Computed values

* WC-type NbN in P-6m2, (11-20) surface, 7.3 Å film: r2SCAN+SOC work function 4.11 eV; vs experiment: NbN (phase not stated): work function 3.92 eV
* AuAgZn2 in Fm-3m, (110) surface, 4.4 Å film: DFT (PBEsol) calculated band gap 0.00 eV
* Sc<sub>2</sub>InYN<sub>4</sub> in Cmmm: RPBE calculated band gap 0.86 eV
* (11-20) ordered Ga<sub>0.25</sub>Al<sub>0.75</sub>N surface in P3m1, 6.3-Å-thick slab: DFT (PBEsol) calculated band gap 2.49 eV; vs experiment: Ga0.25Al0.75N (alloy, wurtzite, P63mc): band gap 5.25 eV (film, 300 K, deep-UV photoluminescence)
* 3R-gallium(II) selenide, nanosheet, 3-layer-thick film: r2SCAN+D3(BJ) electron affinity 3.70 eV; vs experiment: GaSe (phase not stated): electron affinity 3.35 eV
* BaSrZrNbO<sub>6</sub> in F-43m, V<sub>Ba</sub><sup>0</sup> defect, 40 atoms per supercell: optB88-vdW (remark: doubtful) density of states within about 0.4 eV of the Fermi level 0.159 states/eV per atom
* iron monoboride (FeB) in Pnma, (001) face, 4.0-Å-thick slab: DFT (PBEsol) density of states within about 0.2 eV of the Fermi level 0.386 states/eV per atom, spin polarisation near the Fermi level -35.01 %, largest spin moment on one atom 2.221 μB
* LaMnAs, film, in (100) orientation,, film thickness ~8 Å, plane indexed on the ordered lattice, Y replacing the outermost La atoms: r2SCAN meta-GGA (remark: doubtful) work function 3.40 eV
* LiNbO3-type lithium tantalate: DFT (PBEsol) formation energy -2.79 eV per atom; vs experiment: formation enthalpy -1416 kJ/mol (rhombohedral, powder, 298 K, oxide melt solution calorimetry with thermochemical cycle)
* niobium disilicide (NbSi<sub>2</sub>), film, in (0001) orientation,, ca. 13 Å thick: vdW-DF2 density of states within about 0.2 eV of the Fermi level 0.700 states/eV per atom
* Na3As-type lithium phosphide, Si<sub>P</sub> defect, (0001)-oriented, in-plane biaxial strain of +2%, 1 of 18 sites doped: AM05 (remark: doubtful: it includes the strain energy of another functional's geometry) substitution energy 2.60 eV
* PdAu2 in I4/mmm, (001) surface, 5.9 Å film: DFT (PBE) calculated band gap 0.00 eV